Computed values

tetragonal Sr$_2$Ag$_2$SiGe [P4mm, tetragonal]
functional: mBEEF
average volume per atom: 24.8 Å³/atom

orthorhombic Nb-Ir compound NbIr [Cmmm, orthorhombic]
functional: MACE-MPA-0 (machine-learned potential)
average volume per atom: 16.3 Å³/atom
expt.: NbIr (P4/mmm): volume 15.66 Å³/atom (diffraction)

monoclinic Na$_2$H$_2$ClF$_3$ [Pm, monoclinic]
functional: HSE06
average volume per atom: 15.0 Å³/atom

triclinic V-Pt compound V$_5$Pt [P$\bar{1}$, triclinic]
functional: r²SCAN
average volume per atom: 13.4 Å³/atom

tetragonal Na$_2$TlTaSe$_4$ (sodium thallium tantalum selenide) [I$\bar{4}$2m, tetragonal]
functional: rev-vdW-DF2
average volume per atom: 27.7 Å³/atom

rhombohedral Mg-Sc-Ag compound Mg$_2$Sc$_2$Ag$_3$ [R$\bar{3}$m, rhombohedral]
functional: PET-MAD-S 1.6 (machine-learned potential)
average volume per atom: 20.6 Å³/atom

Ni2In-type MnCoGe, uniaxial [11$\bar{2}$0] strain of -1.5%
functional: SevenNet-0 (machine-learned potential)
average volume per atom: 12.3 Å³/atom

tetragonal HfZrN$_2$ (hafnium zirconium nitride) [P4/mmm, tetragonal]
functional: LDA
average volume per atom: 11.4 Å³/atom

tetragonal LaAu$_2$B$_2$C [I4/mmm, tetragonal]
functional: r²SCAN
average volume per atom: 14.6 Å³/atom

cubic Zr-Rh-Cu-Sn compound ZrRhCuSn [F$\bar{4}$3m, cubic]
functional: MACE-MPA-0 (machine-learned potential)
average volume per atom: 17.1 Å³/atom

D022 NbAl$_3$, -0.8% (110) biaxial strain
functional: HSE06
average volume per atom: 15.5 Å³/atom

tetragonal Sc-Ru-Ag compound Sc$_3$RuAg$_2$ [P4/mmm, tetragonal], uniaxial [001] strain of +1%
functional: HSE06
average volume per atom: 19.0 Å³/atom

tetragonal VMoN (vanadium molybdenum nitride) [P4/nmm, tetragonal]
functional: optB86b-vdW
average volume per atom: 11.0 Å³/atom

3R-WSe$_2$
functional: vdW-DF-cx
average volume per atom: 20.4 Å³/atom
expt.: WSe2 (P63/mmc): volume 20.26 Å³/atom (diffraction)

HfZr2Ti6CN2 [Cm]
functional: LDA
average volume per atom: 14.5 Å³/atom

Sr4CaO5 [I4/m]
functional: PBEsol
average volume per atom: 16.2 Å³/atom

tetragonal Zn$_2$SnSe$_4$ (zinc tin selenide) [P$\bar{4}$2m, tetragonal]
functional: AM05
average volume per atom: 25.0 Å³/atom

Zr3Ti3Ge2As [P-62m]
functional: r²SCAN+D3(BJ)
average volume per atom: 17.6 Å³/atom

monoclinic PtAs$_2$ (platinum arsenide) [C2/c, monoclinic]
functional: PBEsol
average volume per atom: 19.6 Å³/atom
expt.: PtAs2 (Pa-3): volume 17.70 Å³/atom (diffraction)

tetragonal Ca$_2$IrInN (calcium iridium indium nitride) [P4/mmm, tetragonal]
functional: LDA
average volume per atom: 18.6 Å³/atom

rhombohedral TiMoCN [R$\bar{3}$m, rhombohedral]
functional: PET-OMAD-S (machine-learned potential)
average volume per atom: 9.8 Å³/atom

tetragonal Lu-Zn-Ga compound LuZnGa$_5$ [P4/mmm, tetragonal]
functional: HSE06
average volume per atom: 18.8 Å³/atom

cubic CaZrF$_6$ [Fm$\bar{3}$m, cubic]
functional: AM05
average volume per atom: 19.1 Å³/atom

tetragonal Mg$_2$SeTe [I$\bar{4}$2d, tetragonal]
functional: PBEsol
average volume per atom: 29.5 Å³/atom